Calculated properties

Mo1 O3 in P4/nmm, No. 129 by r2SCAN => V/N 14.2 Å³/atom [observed: Mo1 O3 (Pnma): volume 12.68 Å³/atom (293 K, diffraction)]
rock salt InN in Fm$\bar{3}$m, No. 225 by PBEsol => V/N 12.5 Å³/atom [observed: InN (P63mc): volume 15.39 Å³/atom (diffraction)]
GeSiO4 in P-421m by rigid-ion Morse (force field) => V/N 8.9 Å³/atom
Ba3 Ca2 Mo2 O12 Sr1 in P$\bar{4}$m2, No. 115 by PBE => V/N 14.9 Å³/atom